First-principles data

| Crystal | Symmetry | Functional | Volume [Å³/atom] | measured |
|---|---|---|---|---|
| orthorhombic ZrPdPt | Cmcm | r²SCAN | 17.5 | - |
| tetragonal YScRh$_2$ | P4/mmm | r²SCAN | 18.2 | - |
| rhombohedral CsPuSeS | R3m | r2SCAN+rVV10 | 32.0 | - |
| hexagonal indium(III) sulfide (In$_2$S$_3$) | P6$_1$ | r2SCAN+rVV10 | 25.7 | In2S3 (R-3c): volume = 21.83 Å³/atom (diffraction) |
| TlOsBr6 | C2/c | r2SCAN+rVV10 | 30.4 | - |
| monoclinic CaLaY$_2$Bi$_4$ | P2/m | r2SCAN+rVV10 | 33.1 | - |
| rhombohedral Sc$_4$CoRh$_2$In | R$\bar{3}$m | r²SCAN | 17.8 | - |
| trigonal Ti$_2$Nb$_3$Mo$_4$ | P$\bar{3}$m1 | r²SCAN | 16.4 | - |
| triclinic Au$_5$Zn$_2$Al$_3$ | P$\bar{1}$ | r²SCAN | 16.9 | - |
| monoclinic Y$_6$Ge$_2$C | P2$_1$/c | r²SCAN | 25.4 | - |
| TiNbVZn | P4mm | r²SCAN | 15.7 | - |
| monoclinic CsScP$_2$Se$_7$ | C2 | r2SCAN+rVV10 | 29.3 | - |
| Ba4NiI3 | P2/c | r2SCAN+rVV10 | 42.6 | - |
| monoclinic Ca$_3$Au$_3$Ga$_8$ | C2/m | r²SCAN | 19.3 | - |
| monoclinic Hf$_2$Zr$_4$In$_3$C$_3$ | C2/c | r²SCAN | 18.1 | - |
| tetragonal Mn$_2$CoRh$_9$ | P4/mmm | r²SCAN | 13.6 | - |